[DFT (LDA)] cotunnite-type PbBr2 [Pnma]: atomic volume = 28.2 Å³/atom; vs experiment: volume 30.32 Å³/atom (diffraction)
[r²SCAN+D3(BJ)] BeZn3S4 [P-4m2]: atomic volume = 17.9 Å³/atom
[rVV10] silver tetrachloroaurate [C2/c]: atomic volume = 24.5 Å³/atom; vs experiment: volume 24.88 Å³/atom (diffraction)
[PET-MAD-S 1.6 (machine-learned potential)] V3RuN [Pm-3m]: atomic volume = 11.8 Å³/atom
[WC] chalcopyrite zinc silicon phosphide, at 5 gigapascals: atomic volume = 17.9 Å³/atom
[hybrid DFT (HSE06)] Al3BNP3 [Cm], at 6 gigapascals: atomic volume = 14.8 Å³/atom
[MACE-MPA-0 (machine-learned potential)] Sc2CoAg [P4/mmm], at 1.5 gigapascals: atomic volume = 17.4 Å³/atom
[SOGGA11] HfNbW2C4 [Pmm2]: atomic volume = 11.2 Å³/atom
[DFT (r2SCAN)] SmBi2O4Br [P4/mmm]: atomic volume = 17.8 Å³/atom; vs experiment: volume 17.56 Å³/atom (diffraction)
[HSEsol+SOC] ZrIrCu [Cmcm]: atomic volume = 16.0 Å³/atom
[DFT (LDA)] LuCuSi [P63mc]: atomic volume = 16.1 Å³/atom; vs experiment: LuCuSi (P63/mmc): volume 17.33 Å³/atom (diffraction)
[PET-OMat-S (machine-learned potential)] CoCuAl2 [Imm2]: atomic volume = 12.5 Å³/atom
[PET-OMat-S (machine-learned potential)] MgCdSi2Sb2P2 [C2]: atomic volume = 25.8 Å³/atom
[BEEF-vdW] BaCF [C2/m], -1.2% biaxial strain parallel to (001): atomic volume = 22.1 Å³/atom
[TM] Ca3Hf2PbO9 [P-3m1]: atomic volume = 14.1 Å³/atom
[DFT (r2SCAN)] HfSn2 [Cmcm], -1.5% biaxial strain parallel to (001): atomic volume = 22.4 Å³/atom
[hybrid DFT (HSE06)] L12 CrPt3 [Pm-3m], -0.75% biaxial strain in the (001) plane: atomic volume = 14.8 Å³/atom; vs experiment: unstrained CrPt3 (Pm-3m): volume 14.52 Å³/atom (diffraction)
[DFT (r2SCAN)] Rh2Cu3 [R-3m]: atomic volume = 12.6 Å³/atom
[DFT (LDA)] V3W [P4/mmm]: atomic volume = 13.3 Å³/atom
[hybrid DFT (HSE06)] KBeSb [P63/mmc]: atomic volume = 27.7 Å³/atom
[DFT (r2SCAN)] dibarium nitride [P4/nmm]: atomic volume = 45.3 Å³/atom; vs experiment: Ba2N (R-3m): volume 35.03 Å³/atom (293 K, diffraction)
[DFT (r2SCAN)] Ta6VCr2Co3 [Immm] (remark: doubtful): atomic volume = 14.6 Å³/atom
[DFT (PBEsol)] ZnAl4As4S [R3m], +1.6% biaxial strain parallel to (0001): atomic volume = 22.7 Å³/atom
[DFT (PBEsol)] NaSrSCl [R3m]: atomic volume = 25.6 Å³/atom
[HISS] PbZnTe2 [P-4m2]: atomic volume = 36.5 Å³/atom
[PET-MAD-S 1.6 (machine-learned potential)] Zr2TaIr [Cmmm]: atomic volume = 19.0 Å³/atom
[hybrid DFT (HSE06)] Sc4Au6CuAg [I4mm]: atomic volume = 18.1 Å³/atom
[DFT (PBEsol)] ordered AlAs0.2Sb0.8 [R3m]: atomic volume = 28.0 Å³/atom
[vdW-DF-cx] zinc tungstate [C2/c]: atomic volume = 11.8 Å³/atom; vs experiment: ZnWO4 (P2/c): volume 11.07 Å³/atom (293 K, diffraction)
[vdW-DF2] InTaO4 [F-43m]: atomic volume = 31.5 Å³/atom; vs experiment: InTaO4 (P2/c): volume 11.98 Å³/atom (diffraction)
[r²SCAN+SOC] TiNi3Li2 [P4/mmm]: atomic volume = 11.7 Å³/atom
[AM05] HfPtPdAg [I-4m2]: atomic volume = 16.0 Å³/atom